compound	space group	system	experiment	functional	remark	result
monoclinic Cu$_{3}$Mg$_{2}$AsO$_{6}$	C2/m, #12	-	-	HSE06 hybrid DFT	-	computed direct band gap 2.49 eV; computed band-gap energy (incl. SOC) 2.44 eV
rhombohedral LuCuO$_{2}$	R-3m, #166	-	-	r2SCAN meta-GGA	-	ΔH$_{f}$ -2.57 eV atom⁻¹
trigonal Y$_{3}$RhSb$_{3}$	P3m1, #156	-	-	r2SCAN meta-GGA	-	cell volume per atom 27.3 Å^3/atom
tetragonal MgCd$_{2}$BeTe$_{4}$(110) slab	I-4, #82	-	-	DFT (PBEsol)	perhaps lowered by a distortion	surface energy 0.60 J m-2
Ga9Sb7Se9	R3	-	-	r²SCAN+D4	-	calculated density 4.91 g/cm³; energy above the lowest-energy combination of other phases 41 meV atom⁻¹
cubic Ca$_{3}$CdS$_{4}$	Pm-3m, #221	-	-	r2SCAN meta-GGA	-	modulus of rigidity 41 GPa; Young's modulus 101 GPa
In2SiB6O12	R-3	-	-	r2SCAN meta-GGA	-	ΔH$_{f}$ -2.32 eV atom⁻¹
orthorhombic Ba$_{2}$Sr$_{2}$La$_{12}$Ni$_{16}$Sn$_{29}$Sb$_{3}$	Cmm2, #35	-	-	DFT (PBEsol)	-	ΔH$_{f}$ -0.66 eV atom⁻¹
Ca3ScAlSiS8	P21/m	-	-	r2SCAN meta-GGA	-	magnetic moment 0.00 μ_B/atom
monoclinic HgGeSe(111) slab	P2$_{1}$/m, #11	-	-	r²SCAN+rVV10	perhaps lowered by a distortion	surface energy 0.38 J m-2
orthorhombic Y$_{2}$TeO$_{6}$	P2$_{1}$2$_{1}$2$_{1}$, #19	-	-	HSE06 hybrid DFT	-	computed direct band gap 5.43 eV; calculated density 5.64 g/cm³; energy above the lowest-energy combination of other phases -126 meV atom⁻¹
tetragonal Ba$_{2}$LuGaSnO$_{3}$	P4/nmm, #129	-	-	r2SCAN meta-GGA	-	calculated density 6.85 g/cm³; energy above the lowest-energy combination of other phases 9 meV atom⁻¹; cohesive energy of the solid 5.29 eV atom⁻¹; electronic density of states at the Fermi level N(E$_{F}$) 0.07 per eV per atom
Ta2Ni3Pd3	P4mm	-	-	r2SCAN meta-GGA	-	calculated density 13.03 g/cm³; energy above the lowest-energy combination of other phases 44 meV atom⁻¹; cohesive energy of the solid 5.64 eV atom⁻¹; electronic density of states at the Fermi level N(E$_{F}$) 0.37 per eV per atom
orthorhombic BaTbCuSeS$_{2}$(100) slab	Pnma, #62	-	-	r2SCAN meta-GGA	-	surface energy 0.67 J m-2
Er$_{2}$Sn$_{2}$O$_{7}$ pyrochlore	-	neutral O vacancy defect	-	r2SCAN meta-GGA	4f moments left out	change in net magnetic moment per vacancy 0.00 μ_B
orthorhombic La$_{3}$Ir$_{2}$Cu(001) slab	Pnma, #62	-	-	r2SCAN meta-GGA	-	ΔE$_{ads}$ of undissociated CH$_{4}$ at the r²SCAN level -0.15 eV
orthorhombic LuCuS$_{2}$	Pnma, #62	-	volume = 20.06 Å³/atom (diffraction)	HSE06 hybrid DFT	-	cell volume per atom 20.1 Å^3/atom
orthorhombic Pd$_{6}$Hg$_{2}$Sb	Cmmm, #65	-	-	r2SCAN meta-GGA	-	calculated density 12.29 g/cm³; energy above the lowest-energy combination of other phases 12 meV atom⁻¹; cohesive energy of the solid 3.42 eV atom⁻¹; electronic density of states at the Fermi level N(E$_{F}$) 0.26 per eV per atom
tetragonal Li$_{2}$PbCd$_{13}$Se$_{16}$	I-42m, #121	-	-	r2SCAN meta-GGA	-	ΔH$_{f}$ -0.76 eV atom⁻¹
hexagonal NaCaSnON	P6$_{3}$mc, #186	-	-	r²SCAN+rVV10	-	computed direct band gap 2.20 eV
trigonal Hf$_{5}$TlPbB$_{8}$	P3m1, #156	-	-	r2SCAN meta-GGA	-	cell volume per atom 12.8 Å^3/atom
Tl2ZrO5	Pnma	-	-	r2SCAN meta-GGA	-	bulk modulus B$_{0}$ 127 GPa
Na2Sr2(O2)3	I213	(100) surface	-	r2SCAN meta-GGA	perhaps lowered by a distortion	surface energy 0.67 J m-2
triclinic Sn$_{6}$As$_{4}$OS	P1, #1	-	-	r2SCAN meta-GGA	-	magnetic moment 0.00 μ_B/atom
monoclinic Ag$_{2}$MgGeO$_{4}$	C2/m, #12	-	-	HSE06 hybrid DFT	-	computed electronic band gap 1.95 eV
BaCaHfO4	Cmcm	-	-	HSE06 hybrid DFT	-	computed band-gap energy (incl. SOC) 5.21 eV; calculated density 6.66 g/cm³; energy above the lowest-energy combination of other phases 66 meV atom⁻¹
orthorhombic Rb$_{2}$CdSn$_{2}$S$_{4}$	Iba2, #45	-	-	r2SCAN meta-GGA	-	calculated density 3.81 g/cm³; energy above the lowest-energy combination of other phases 56 meV atom⁻¹; cohesive energy of the solid 3.19 eV atom⁻¹
Mg7Hg8TcSe8S8	R3m	-	-	r2SCAN meta-GGA	-	magnetic moment 0.00 μ_B/atom
La2Ga2Te	R-3m	(01-15) surface	-	RPBE	on (01−15), next to Ga and La	dissociative adsorption barrier of gas-phase N$_{2}$ (RPBE) 0.85 eV; ΔE‡(N$_{2}$* dissociation, RPBE) 0.77 eV; final-state energy E$_{FS}$ for N$_{2}$ dissociation (adjacent fragments, RPBE) -0.14 eV
monoclinic Ta$_{6}$C$_{5}$(10-1) slab	C2/m, #12	-	-	r2SCAN meta-GGA	-	E$_{vac}$ − E$_{F}$ 3.61 eV
orthorhombic Zn(NH$_{2}$)F	P2$_{1}$2$_{1}$2$_{1}$, #19	-	-	HSE06 hybrid DFT	-	computed electronic band gap 4.98 eV
monoclinic EuZn$_{7}$Ni$_{8}$(CN)$_{32}$	C2, #5	-	-	r2SCAN meta-GGA	-	cell volume per atom 17.2 Å^3/atom